Computed values

ordered LiGa$_{0.5}$Al$_{0.5}$O$_2$ in C2/m was studied in DFT (PBE), where its theoretical direct band gap equals 4.753 eV.
Within DFT (PBE), InS in I4/mcm (+1.5% uniaxial strain along [001]) is found to have a theoretical direct band gap of 0.343 eV. Measurements on unstrained InS (Pnnm) find a smallest direct gap of 2.45 eV (single crystal, 290 K, electroreflectance).
Within GFN1-xTB (tight binding), Ag$_3$CuCl$_2$Br$_2$ in R$\bar{3}$m is found to have a theoretical direct band gap of 1.216 eV.
Within DFT (PBE), 2H-SiC in P63mc is found to have a theoretical direct band gap of 3.924 eV. Experiment gives SiC (cubic, F-43m) a smallest direct gap of 6.0 eV (300 K).
ordered In$_{0.6}$Al$_{0.4}$As in R3m was studied in HSE03, where its theoretical direct band gap equals 0.740 eV.
TiO$_2$ in Pnma (+1.5% shear strain between [100] and [001]) was studied in DFT (PBEsol), where its theoretical direct band gap equals 3.295 eV. In experiments on unstrained TiO2 (anatase, I41/amd), the smallest direct gap is 3.5 eV.
Cs2SnGeCl6 in P4/m was studied in PBE0@PBE, where its theoretical direct band gap equals 1.879 eV.
TiSiO4 in P2 (+1.5% shear strain between [100] and [001]) was studied in DFT (PBEsol), where its theoretical direct band gap equals 4.020 eV.
Ga2SeS in Pmn21 (at 2 GPa) was studied in DFT (PBE), where its theoretical direct band gap equals 1.784 eV.
Within PBE0@PBE, Sn2Ge3SiN8 in C2 (+1.2% biaxial strain in the (001) plane) is found to have a theoretical direct band gap of 3.004 eV.
Within DFT (PBE), MgZn$_5$S$_6$ in Cm (+2% uniaxial strain along [001]) is found to have a theoretical direct band gap of 2.136 eV.
Within HSEsol, ordered Cd$_{0.2}$Zn$_{0.8}$O in I$\bar{4}$m2 is found to have a theoretical direct band gap of 1.764 eV.
Ba$_2$SnTiO$_6$ in P4/mmm (+4.5% shear strain between [100] and [001]) was studied in PBEsol0, where its theoretical direct band gap equals 4.763 eV.
Within DFT-LDA, TlAlSe$_2$ in I4/mcm (+2.25% biaxial strain in the (100) plane, other dimensions held) is found to have a theoretical direct band gap of 0.304 eV.
Within DFT (PBE), Ba$_2$SrSn$_3$O$_9$ in Cmmm is found to have a theoretical direct band gap of 0.905 eV.
Within HSE06 hybrid DFT, t-Te (+2% uniaxial strain along [1-100], other dimensions held) is found to have a theoretical direct band gap of 0.405 eV. In the lab, unstrained Te (P3121) shows a band gap of 0.33 eV.
ordered Sn$_{0.25}$Ge$_{0.5625}$Si$_{0.1875}$ in Cm was studied in HSE06 hybrid DFT, where its theoretical direct band gap equals 0.199 eV.
Within HSE06@PBE, CsH in Pm$\bar{3}$m is found to have a theoretical direct band gap of 3.640 eV. Experimentally, CsH (Fm-3m) has a band gap of 4.4 eV (at zero pressure).
Within r2SCAN meta-GGA, Sc2MgO4 in R3m (at 2.5 GPa) is found to have a theoretical direct band gap of 3.812 eV.
SrPbCd$_4$O$_6$ in Cmmm was studied in DFT (PBE), where its theoretical direct band gap equals 1.290 eV.
Within GFN1-xTB (tight binding), ordered Ge$_{0.5}$Si$_{2.5}$N$_4$ in I$\bar{4}$ (+1% biaxial strain in the (001) plane) is found to have a theoretical direct band gap of 3.780 eV.
CdInGaS4 in P222 (on the lattice of CdInGaSe4) was studied in HSE06 hybrid DFT, where its theoretical direct band gap equals 2.166 eV. Measurements on unstrained CdInGaS4 (phase not stated) find a smallest direct gap of 2.85 eV (single crystal, 77 K, optical absorption edge).
Within PBE0, Li2Al2SiGe3O12 in P1 is found to have a theoretical direct band gap of 6.339 eV.
Within DFT-LDA, ordered CsBaCl$_{1.5}$Br$_{1.5}$ in Pmm2 is found to have a theoretical direct band gap of 3.865 eV.
Sr$_3$AsSb in Pm$\bar{3}$m was studied in GW (G₀W₀@PBE), where its theoretical direct band gap equals 0.639 eV.
Within GW (G₀W₀@PBE), Rb$_2$SbNbO$_6$ in Fm$\bar{3}$m is found to have a theoretical direct band gap of 3.531 eV.
Within LDA+SOC, Sn2HfGeAs4 in Cm (remark: doubtful: the gap is so narrow that the bands may be crossed or inverted) is found to have a theoretical direct band gap of 0.566 eV.
Within PBE+D3(BJ), ordered GaP$_{0.5}$As$_{0.5}$ in Pmn2$_1$ (+2% biaxial strain in the (001) plane) is found to have a theoretical direct band gap of 0.749 eV. As measured, GaP0.5As0.5 (alloy, F-43m) has a smallest direct gap of 2.04 eV (polycrystal, 1e+17 carriers per cm³, 300 K, electroreflectance).
Within GW (G₀W₀@PBE), HfO2 in Pca21 is found to have a theoretical direct band gap of 6.298 eV. In the lab, HfO2 (phase not stated) shows a smallest direct gap of 5.9 eV.
Within DFT (PBE), YLuAl2O6 in I-42m, no. 121 is found to have a theoretical direct band gap of 3.852 eV.
ordered Mg$_{0.25}$Cd$_{0.5}$Zn$_{0.25}$S in I$\bar{4}$ was studied in GLLB-SC, where its theoretical direct band gap equals 3.320 eV.
Within HSE06@PBE, normal spinel MgGa$_2$O$_4$ (-1% biaxial strain in the (001) plane) is found to have a theoretical direct band gap of 5.024 eV.